DFT results

At the WC level, FeTe (Cmcm) (on the lattice of VTe) shows an electronic DOS in a window of about ±0.4 eV centered on the Fermi energy of 1.510 states/eV per atom and a highest spin magnetic moment among all atomic sites of 2.603 Bohr magnetons. In experiments on unstrained FeTe (P4/nmm), the ordered moment is 2 μB (for Fe, approximate, slightly off-stoichiometric).
According to SevenNet-l3i5 (machine-learned potential), LaAuGe (P6<sub>3</sub>mc, hexagonal) has a cell volume per atom of 24 A^3/atom. Experimentally, it has a volume of 23.45 Å³/atom (diffraction).
According to PW91, t-Se has a lowest Γ-point phonon frequency excluding acoustic modes (imaginary reported as negative) of 93.76 1/cm.
According to r²SCAN, Zr<sub>2</sub>InC MAX phase (-1% biaxial strain in the (0001) plane) (remark: doubtful: the average over energy may be far from the value at the Fermi level itself, and can even change the other way) has an electronic DOS in a window of about ±0.2 eV centered on the Fermi energy of 0.262 states/eV per atom.
At the LDA level, a freestanding sheet of MoS<sub>2</sub> shows a mean 2D Young's modulus of 138.4 N/m.
According to PET-OMat-S (machine-learned potential), La<sub>3</sub>FeAl<sub>2</sub>O<sub>9</sub> (P4/mmm, tetragonal) (-2% uniaxial strain along [001]) has an energy relative to the unstrained structure of 3.805 meV atom⁻¹ and an axial stress under uniaxial loading (tensile positive) of -5.486 GPa.
According to PBE, GeSe2 (I-42d) (+4.5% uniaxial strain along [001]) (remark: without LO-TO splitting) has a highest phonon wavenumber at q = 0 (without LO–TO splitting) of 280 1/cm.
According to PBE, CuSn<sub>4</sub> (Ccce, orthorhombic) (+3% biaxial strain in the (010) plane) (remark: doubtful) has an electronic DOS in a window of about ±0.2 eV centered on the Fermi energy of 0.473 states/eV per atom.
At the r²SCAN level, zinc-blende SiGe (F-43m) (remark: without LO-TO splitting) shows a highest phonon wavenumber at q = 0 (without LO–TO splitting) of 415 1/cm. Measurements on Si0.5Ge0.5 (diamond-type random alloy, Fd-3m) find a highest zone-centre phonon of 490 cm⁻¹ (film, 300 K, Raman scattering).
At the PBE level, Nb2WMo (Cmm2) (-0.8% uniaxial strain along [100]) shows a cell volume per atom of 17 A^3/atom.
According to PET-OMAD-S (machine-learned potential), Hf<sub>4</sub>Ti<sub>3</sub>N<sub>7</sub> (C2/m, monoclinic) has a bulk modulus of 258 GPa.
At the r²SCAN level, Pb<sub>2</sub>YNbO<sub>6</sub> (Fm-3m, cubic) shows a cell volume per atom of 15 A^3/atom.